First-principles data

We ran r2SCAN+rVV10 on tetragonal LiAlTe2 (lithium aluminum telluride) (space group I-42d) and found that its bulk modulus B_0 is 32 GPa.
We ran PBEsol on Sc3SbSe2 (space group C2/c) and found that its bulk modulus B_0 is 82 GPa.
When tetragonal Y3ZrPd12 (space group P4/mmm) is calculated with r²SCAN, the bulk modulus B_0 is 148 GPa.
We ran r²SCAN on orthorhombic CuHgInTe3 (space group C2221) and found that its bulk modulus B_0 is 46 GPa.
When orthorhombic Sc2GaTe (space group Cmcm) is calculated with r²SCAN, the bulk modulus B_0 is 68 GPa.
When Sc3PtCu2 (space group P-3m1) is calculated with r²SCAN, the bulk modulus B_0 is 112 GPa.
When triclinic TlGeF3 (space group P1) is calculated with r²SCAN, the bulk modulus B_0 is 10 GPa.
When hexagonal La5Si3O13 (space group P63/m) is calculated with r²SCAN, the bulk modulus B_0 is 126 GPa.
When tetragonal Ba2LaMn2O7 (space group I4/mmm) is calculated with r²SCAN, the bulk modulus B_0 is 135 GPa.
We ran r2SCAN+U on NiIrSbO6 (space group P42nm) and found that its bulk modulus B_0 is 215 GPa.
When orthorhombic YCu3 (space group Cmcm) is calculated with r²SCAN, the bulk modulus B_0 is 102 GPa.
We ran r2SCAN+rVV10 on tetragonal Nd(HCO2)(SO4)·H2O (space group P41) and found that its bulk modulus B_0 is 46 GPa.
We ran r2SCAN+rVV10 on Sr2Sn (space group Pnma) and found that its bulk modulus B_0 is 28 GPa.
We ran LDA on Sr3MgIn (space group Cmcm) and found that its bulk modulus B_0 is 23 GPa.
We ran r²SCAN on Pd4In3 (space group R-3) and found that its bulk modulus B_0 is 126 GPa.
We ran r2SCAN+rVV10 on tetragonal ordered Mg0.2Hg0.8Te (space group I-4m2) and found that its bulk modulus B_0 is 42 GPa.
When CrSi2-type HfSn2 is calculated with r2SCAN+rVV10, the bulk modulus B_0 is 105 GPa.
When Pd5Au2Sn (space group I4/mmm) is calculated with r2SCAN+rVV10, the bulk modulus B_0 is 179 GPa.
When tetragonal CdGa2Se4 (cadmium gallium selenide) (space group I4/m) is calculated with r2SCAN+rVV10, the bulk modulus B_0 is 27 GPa. When CdGa2Se4 (I-4) is measured, the bulk modulus is 41.5 GPa (experimental value quoted from Grzechnik et al.).
We ran r2SCAN+U on rhombohedral Ni2Mn3O8 (space group R-3m) and found that its bulk modulus B_0 is 122 GPa.
We ran r²SCAN on iridarsenite (iridium diarsenide) (space group P21/c) and found that its bulk modulus B_0 is 168 GPa.
We ran r2SCAN+U on orthorhombic PbMnO(BO3) (space group Pnma) and found that its bulk modulus B_0 is 65 GPa.
We ran r²SCAN on cubic NpBi3 (space group Pm-3m) and found that its bulk modulus B_0 is 57 GPa.
We ran r²SCAN on rhombohedral Na5Sn2 (space group R-3m) and found that its bulk modulus B_0 is 21 GPa.